Computed values

1. Ir3Hf2Y2 (R-3m): r²SCAN electronic density of states near the Fermi level (within about 0.2 eV) 0.310 states/eV per atom
2. Ga4Zr8CN3 (P-3m1), neutral Ga antisite on the Zr site (site 3 of 4), 48-atom supercell, elemental reference states: MS-B86bl (remark: doubtful: it includes the strain energy of another functional's geometry) E_form 2.89 eV
3. ordered V3As0.25P0.75 (Fm-3): PBEsol electronic density of states near the Fermi level (within about 0.4 eV) 0.784 states/eV per atom, mixing enthalpy with respect to Pm-3n V3P and Pm-3n V3As 2.823 meV/atom
4. YZr4Ru5 (P4/mmm), (110) surface, 9.2 Å film: r2SCAN+SOC workfunction 4.10 eV
5. ordered Sr0.5Ca0.5Si2 (I-4m2), (100) surface, t_film = 8.6 Å: PBEsol workfunction 3.29 eV
6. tetragonal Cr2B, Mn substitutional on Cr, 1 in every 16 substituted: r2SCAN+rVV10 electronic density of states near the Fermi level (within about 0.4 eV) 0.751 states/eV per atom
7. SiO2 (P6322): DD-RSH-CAM calculated maximum gap around the Fermi energy 10.95 eV, calculated HOMO-LUMO energy gap ΔE_HL 10.95 eV [measured: SiO2 (phase not stated): band gap = 9.0 eV (300 K)]
8. AlCsTe2 (C2/c): MS0 hole conductivity effective mass (directional harmonic mean) 1.054 m_0
9. TlNaFr2F6 (Fm-3m): PBEsol Voigt–Reuss–Hill shear modulus 17.85 GPa, polycrystalline Young's modulus (Hill) 45.80 GPa, elastic stiffness coefficient c11 56.90 GPa, elastic stiffness coefficient c12 24.39 GPa
10. MoWS2Se2 (P2/m), two-dimensional (2D) nanosheet, 1-layer: HSE06+D3 calculated electronic band gap 2.19 eV [measured: MoWS2Se2 (alloy, P63/mmc): optical gap = 1.74 eV (nanostructure, UV-Vis absorbance)]
11. Bi3La7N2 (Cmmm), (100) surface, t_film = 7.7 Å: PBEsol calculated electronic band gap 0.00 eV
12. PdIrLa2 (Amm2): PET-MAD-S 1.6 (machine-learned potential) bulk modulus 72 GPa
13. Ir3Co3Nb2 (Fmmm): PET-OMat-S (machine-learned potential) transverse sound velocity v_t of the polycrystalline aggregate 3.318 km s⁻¹, Debye temperature Θ_D from the average sound velocity 457.4 K
14. AlGa4Pd (I4/mcm): r²SCAN a 6.392 Å, length of lattice vector c 9.902 Å
15. GeO2 (Pna21): HSEsol calculated electronic band gap 5.61 eV [measured: GeO2 (rutile, P42/mnm): band gap = 4.68 eV (10 K, optical absorption)]
16. Y2Rh3Au (R-3m), neutral Y-on-Rh antisite, 24-atom cell, from the pure elements: PBEsol E_form 1.25 eV
17. Y2GeCl2, neutral Cl antisite on the Ge site in a sheet, 45-site supercell: PBEsol workfunction 3.88 eV
18. SnGe4Si9 (R3m), neutral Ge antisite on the Si site (site 8 of 9), 42-site supercell: GFN1-xTB (tight binding) electronic density of states near the Fermi level (within about 0.4 eV) 0.127 states/eV per atom
19. Sn2Zn2La3 (Immm): N12 electronic density of states near the Fermi level (within about 0.4 eV) 0.975 states/eV per atom
20. CdHg3Se4 (Pmn21), P substituting for Se (site 1 of 3), 1 in 16: vdW-DF2 (remark: doubtful: it includes the strain energy of another functional's geometry) substitution energy E_sub 1.44 eV
21. Pt9Ti2Ge (P4/mmm): HSE06 electronic density of states near the Fermi level (within about 0.4 eV) 0.263 states/eV per atom
22. Ga2ZnV (I-4m2), (100) surface, t_film = 9.1 Å: PBEsol electronic density of states near the Fermi level (within about 0.2 eV) 0.736 states/eV per atom, spin polarization ratio near the Fermi energy -2.19 %, largest local magnetic moment (spin contribution) 1.597 μB
23. Ni5Pt6Si (Cmmm): PET-OMat-S (machine-learned potential) Voigt–Reuss–Hill shear modulus 70.55 GPa, polycrystalline Young's modulus (Hill) 190.8 GPa, VRH Poisson's ratio 0.352, longitudinal wave velocity of the polycrystalline aggregate 4.474 km s⁻¹, transverse sound velocity v_t of the polycrystalline aggregate 2.136 km s⁻¹, Debye temperature Θ_D from the average sound velocity 301.5 K
24. Al3CuPd2 (P4/mmm): r²SCAN E_f -0.69 eV atom⁻¹
25. RbAuI4O12 (P1): HISS calculated maximum gap around the Fermi energy 4.490 eV, calculated HOMO-LUMO energy gap ΔE_HL 4.490 eV [measured: RbAuI4O12 (C2): band gap = 2.5 eV]
26. Al8Zr3Y (P3m1): r²SCAN electronic density of states near the Fermi level (within about 0.4 eV) 0.386 states/eV per atom
27. Co2SrC2 (I4/mmm), Mn substitutional on Co, 1 in every 10 substituted: AM05 (remark: doubtful: it includes the strain energy of another functional's geometry) substitution energy E_sub -0.37 eV
28. SnPdSc (P-62c), Cd substitutional on Pd (10-fold site), 1 in every 12 substituted: r²SCAN (remark: doubtful: the k-mesh, or the interpolation on it, may be too coarse) a 7.463 Å, length of lattice vector c 7.348 Å
29. δ-MoN (P63mc), Ge substituting for Mo (site 1 of 2), 1 in 16: r2SCAN-L (remark: doubtful: a reported test of magnetic order or of stability may not show what is said of it) substitution energy E_sub 4.22 eV
30. ZrHf4SSe9 (P3m1), neutral Hf monovacancy (site 1 of 4), 45-atom supercell, elemental reference states: rVV10 E_form 6.74 eV
31. Zn2Au2Pd (R-3m), (10-11) surface, t_film = 10.8 Å: r2SCAN+SOC workfunction 4.24 eV
32. 2H-WS2 (P63/mmc), Te substituting for W, 1 in 8: r2SCAN+D3(BJ) a 3.237 Å, length of lattice vector c 12.31 Å, ⟨d⟩ from the doped site to its 6 NNs 2.543 Å, relative change in volume per atom 3.557 %